Ga2NiRu [P4/mmm] was studied in DFT-LDA (remark: without LO-TO splitting), where its ω_max(Γ) equals 251 cm⁻¹. Within DFT (PBE), hexagonal perovskite rubidium nickel chloride (-2.25% (0001) biaxial strain, out-of-plane dimension fixed) (remark: without LO-TO splitting) is found to have an ω_max(Γ) of 276 cm⁻¹. Within MACE-MPA-0 (machine-learned potential), CaO6Ru2Zr [R32] (remark: without LO-TO splitting) is found to have an ω_max(Γ) of 591 cm⁻¹. orthorhombic ruthenium ditelluride was studied in DFT (PBE) (remark: without LO-TO splitting), where its ω_max(Γ) equals 233 cm⁻¹. Experimentally, RuTe2 (Pa-3) has a highest zone-centre phonon of 247 cm⁻¹ (single crystal, 80 K, far-infrared reflectance peak). Within SevenNet-0 (machine-learned potential), ordered Ta0.5Nb0.5O2 [Cmmm] (remark: without LO-TO splitting) is found to have an ω_max(Γ) of 601 cm⁻¹. Within DFT (PBEsol), dolomite C2CaMgO6 [R-3] ((0001) in-plane biaxial strain of -2.4%) (remark: without LO-TO splitting) is found to have an ω_max(Γ) of 1458 cm⁻¹. Experimentally, unstrained C2CaMgO6 (R-3) has a highest zone-centre phonon of 1441 cm⁻¹ (295 K, Raman). Within MACE-MPA-0+D3(BJ) (machine-learned potential), ordered CuIn0.5Al0.5O2 [P-3m1] (+3.6% [1-100] uniaxial strain) (remark: without LO-TO splitting) is found to have an ω_max(Γ) of 729 cm⁻¹. Within EAM (force field), Au2Pb [Fd-3m] ((001) in-plane biaxial strain of +1.6%) (remark: without LO-TO splitting) is found to have an ω_max(Γ) of 124 cm⁻¹. L10 CuNi [P4/mmm] (+1% uniaxial strain along [100]) was studied in MEAM (force field) (remark: without LO-TO splitting), where its ω_max(Γ) equals 276 cm⁻¹. Within DFT (PBEsol), B1 zirconium mononitride (+2.4% (001) biaxial strain, out-of-plane dimension fixed) (remark: without LO-TO splitting) is found to have an ω_max(Γ) of 493 cm⁻¹. CsBr (cesium bromide) [Fm-3m] (fixed CsCl cell) was studied in r2SCAN meta-GGA (remark: without LO-TO splitting), where its ω_max(Γ) equals 99 cm⁻¹. Measurements on unstrained CsBr (Pm-3m) find a highest zone-centre phonon of 76.39 cm⁻¹ (measured phonon dispersion). Within DFT-LDA, a sheet of Sb2SeTe2 (+1.2% biaxial strain in its plane) (remark: without LO-TO splitting) is found to have an ω_max(Γ) of 183 cm⁻¹. ordered Zr0.75Ti0.25Se2 [Pmm2] was studied in MACE-MPA-0 (machine-learned potential) (remark: doubtful: it relaxed to a cell whose proportions differ from the given one's by over 8%; without LO-TO splitting), where its ω_max(Γ) equals 269 cm⁻¹. SnGe [F-43m] was studied in DFT (PBE) (remark: without LO-TO splitting), where its ω_max(Γ) equals 219 cm⁻¹. Within MACE-MPA-0 (machine-learned potential), MnGe3S2Se2 [Imm2] (remark: without LO-TO splitting) is found to have an ω_max(Γ) of 208 cm⁻¹. Cd2MgSSe2 [Imm2] was studied in DFT-LDA (remark: doubtful; without LO-TO splitting), where its ω_max(Γ) equals 348 cm⁻¹. C2NbSb [R3m] was studied in DFT-LDA (remark: without LO-TO splitting), where its ω_max(Γ) equals 709 cm⁻¹. Mg3O5Sn2 [Immm] was studied in DFT (PBE) (remark: without LO-TO splitting), where its ω_max(Γ) equals 554 cm⁻¹. Within DFT-LDA, Ag2PdH4 [I4/mmm] (remark: without LO-TO splitting) is found to have an ω_max(Γ) of 1659 cm⁻¹. gray selenium was studied in DFT-LDA (remark: doubtful: it relaxed to a cell whose proportions differ from the given one's by over 8%; without LO-TO splitting), where its ω_max(Γ) equals 199 cm⁻¹. Measurements on it find a highest zone-centre phonon of 237 cm⁻¹ (trigonal, A1 Raman). hcp Pd [P63/mmc] was studied in DFT (PBEsol) (remark: without LO-TO splitting), where its ω_max(Γ) equals 224 cm⁻¹. Within MACE-MPA-0 (machine-learned potential), Ca3O9SnTi2 [Cm] (remark: without LO-TO splitting) is found to have an ω_max(Γ) of 789 cm⁻¹. Within DFT-LDA, BaO6SSn [F-43m] (remark: without LO-TO splitting) is found to have an ω_max(Γ) of 743 cm⁻¹. Within DFT (PBEsol), YSn3 [Fm-3m] (remark: without LO-TO splitting) is found to have an ω_max(Γ) of 108 cm⁻¹. A sheet of MoS2 (+1.5% biaxial strain in its plane) was studied in non-SCC DFTB+LJ (tight binding) (remark: without LO-TO splitting), where its ω_max(Γ) equals 713 cm⁻¹. GeSi3 [P3m1] was studied in DFT-LDA (remark: without LO-TO splitting), where its ω_max(Γ) equals 493 cm⁻¹. In the lab, Si0.75Ge0.25 (diamond-type random alloy, Fd-3m) shows a highest zone-centre phonon of 502 cm⁻¹ (film, 300 K, Raman scattering). Within GFN1-xTB (tight binding), zincblende indium(III) phosphide [F-43m] ((001) in-plane biaxial strain of +1%) (remark: without LO-TO splitting) is found to have an ω_max(Γ) of 329 cm⁻¹. In experiments on unstrained InP (zinc blende, F-43m), the highest zone-centre phonon is 305 cm⁻¹ (single crystal, 300 K, Raman scattering). Within DFT (PBEsol), L21 Fe2SnTi ((001) in-plane biaxial strain of -1.6%) (remark: without LO-TO splitting) is found to have an ω_max(Γ) of 287 cm⁻¹. Within Stillinger-Weber (force field), Hg2S6SeZn5 [R3m] (remark: without LO-TO splitting) is found to have an ω_max(Γ) of 458 cm⁻¹. ordered KCl0.5Br0.5 [R-3m] (+2.25% (0001) biaxial strain, out-of-plane dimension fixed) was studied in DFT (PBE) (remark: without LO-TO splitting), where its ω_max(Γ) equals 136 cm⁻¹. B2 W0.5Mo0.5 [Pm-3m] was studied in DFT (PBEsol) (remark: without LO-TO splitting), where its ω_max(Γ) equals 189 cm⁻¹. AlCuGaSe4 [I-4] was studied in PET-MAD-S 1.6 (machine-learned potential) (remark: without LO-TO splitting), where its ω_max(Γ) equals 345 cm⁻¹.